Formula & Symmetry & Case & Method & Remark & Result & measured \\
\hline
barium magnesium germanide (Ba$_{2}$Mg$_{3}$Ge) & No. 166 & - & r²SCAN & - & electronic DOS in a window of about ±0.2 eV centered on the Fermi energy 0.665 states/eV per atom & - \\
Ta$_{2}$Nb$_{2}$CN & No. 156 & - & optB86b-vdW & - & computed energy band gap 0.00 eV & - \\
BeAl$_{2}$SiN$_{4}$ & No. 121 & - & PET-OMAD-S (machine-learned potential) & without LO-TO splitting & highest optical phonon frequency at Γ 797 cm^-1 & - \\
CaAgCl3 & P-31m & - & GGA-PBEsol & - & ε(0) 6.7 & - \\
hafnium cobalt germanide (HfCoGe$_{2}$) & No. 129 & +3% biaxial strain in the (110) plane & HSE & - & total energy per atom referenced to zero strain 25.99 meV/atom; mean in-plane stress σ$_{∥}$ (positive = tensile) 8.474 GPa & - \\
TaZrC & P3m1 & - & PET-OMAD-S (machine-learned potential) & without LO-TO splitting & highest optical phonon frequency at Γ 609 cm^-1 & - \\
TaNiIr2 & I-4m2 & - & optB88-vdW & doubtful: it includes the strain energy of another functional's geometry & E$_{f}$ -0.44 eV per atom & - \\
strontium calcium silicide (SrCaSi) & No. 131 & - & r²SCAN & - & average volume per atom 34.0 A^3/atom & SrCaSi (Pnma): volume = 30.63 Å³/atom (diffraction) \\
CH4 & I-43m & at 2 GPa & vdW-DF-C09 & - & min. optical phonon freq. at Γ (imag. as negative) 382.1 cm^-1 & - \\
MgSn$_{2}$GeO$_{4}$ & No. 107 & - & HSE & doubtful: it includes the strain energy of another functional's geometry & excess enthalpy over a mechanical mixture of I4mm MgSn$_{3}$O$_{4}$ and I4mm MgGe$_{3}$O$_{4}$ 9.837 meV/atom & - \\
Pd-Fe-Zn compound Pd$_{3}$FeZn$_{2}$ & No. 123 & - & r²SCAN & - & electronic DOS in a window of about ±0.2 eV centered on the Fermi energy 0.453 states/eV per atom; near-E$_{F}$ spin polarization -54.87 %; maximum spin magnetic moment on a single atom 3.387 μB & - \\
indium tin bismuth antimonide (In$_{4}$Sn$_{4}$Bi$_{3}$Sb) & No. 215 & - & GGA-PBEsol & - & average volume per atom 32.3 A^3/atom & - \\
Ta$_{2}$CAs & No. 160 & - & GGA-PBEsol & - & bulk resistivity at room temperature 19.9 μΩ-cm & - \\
Sn$_{2}$GePb$_{5}$ & No. 6 & - & PET-MAD-S 1.6 (machine-learned potential) & without LO-TO splitting & highest optical phonon frequency at Γ 179 cm^-1 & - \\
rubidium cadmium phosphide (Rb$_{4}$CdP$_{2}$) & No. 166 & - & optB88-vdW & - & average electron effective mass 0.25 m0 & - \\
manganese palladium platinum oxide (MnPdPt$_{2}$O$_{6}$) & No. 65 & - & HISS & not the ground state & average volume per atom 11.1 A^3/atom & - \\
Cs$_{2}$KCuF$_{6}$ double perovskite & - & - & HSE & - & average volume per atom 18.4 A^3/atom & - \\
Sc-Rh-Ni-Hg compound ScRhNiHg & No. 216 & - & r²SCAN & - & computed energy band gap 0.00 eV & - \\
Ti-Nb-Ni-Zn compound TiNbNi$_{2}$Zn$_{2}$ & No. 164 & at 20 GPa & GGA-PBEsol & doubtful & electronic DOS in a window of about ±0.2 eV centered on the Fermi energy 0.366 states/eV per atom & - \\
ZnVAlO4 & Imma & - & CHGNet 0.3.0 (machine-learned potential) & - & average volume per atom 10.5 A^3/atom & - \\
YRhPdZn & F-43m & - & PBEsol+DMFT & - & largest long-lived d-shell local moment in the paramagnetic state 0.046 μB; maximum short-time (τ = 0) d-shell moment 1.094 μB; quasiparticle mass enhancement factor m*/m$_{b}$ 1.040 & - \\
PbSn$_{2}$ZnSe$_{2}$S$_{2}$ & No. 8 & - & r²SCAN & - & average volume per atom 27.2 A^3/atom & - \\
scandium indium aluminum nitride (Sc$_{2}$In$_{3}$AlN$_{6}$) & No. 65 & - & GGA-PBEsol & - & average electron effective mass 0.15 m0 & - \\
V-W compound V$_{3}$W$_{2}$ & No. 166 & - & r²SCAN & - & mass density 12.12 g cm⁻³; mean nearest-neighbour distance 2.625 Å; cell length a 4.284 Å; unit-cell edge length c 13.46 Å; average of the 14 shortest interatomic distances from the V site 2.822 Å & - \\
ordered ScSi$_{0.75}$Ge$_{0.25}$ & No. 8 & - & rSCAN & doubtful: it includes the strain energy of another functional's geometry & E$_{f}$ -0.89 eV per atom & - \\
Mo4AlGeC2 & P-6m2 & - & PET-MAD-S 1.6 (machine-learned potential) & - & average volume per atom 13.4 A^3/atom & - \\
Zr-V compound ZrV & No. 129 & - & r²SCAN & - & average volume per atom 18.2 A^3/atom & - \\
BaSrNi2Si2 & P4mm & - & MACE-MPA-0 (machine-learned potential) & - & stiffness matrix element C44 9.84 GPa; ν$_{VRH}$ 0.241; longitudinal wave velocity of the polycrystalline aggregate 3.143 km s⁻¹; transverse elastic wave velocity in the polycrystal 1.835 km s⁻¹; Θ$_{D}$ (elastic) 206.9 K & - \\
scandium indium aluminum nitride (Sc$_{3}$In$_{2}$Al$_{2}$N$_{7}$) & No. 166 & +1% biaxial strain in the (0001) plane & vdW-DF-cx & - & computed energy band gap 0.69 eV & - \\
RbZn$_{4}$P$_{2}$As & No. 123 & - & GGA-PBEsol & doubtful: the gap is so narrow that the bands may be inverted & average electron effective mass 0.20 m0 & - \\
CsBrF2 & P63/mmc & - & DFT-LDA & without LO-TO splitting & highest optical phonon frequency at Γ 519 cm^-1 & - \\
AlB4N5 & I-4 & +4.5% biaxial strain in the (001) plane, other dimensions held & TM & - & total energy per atom referenced to zero strain 60.18 meV/atom; mean in-plane stress σ$_{∥}$ (positive = tensile) 29.85 GPa & - \\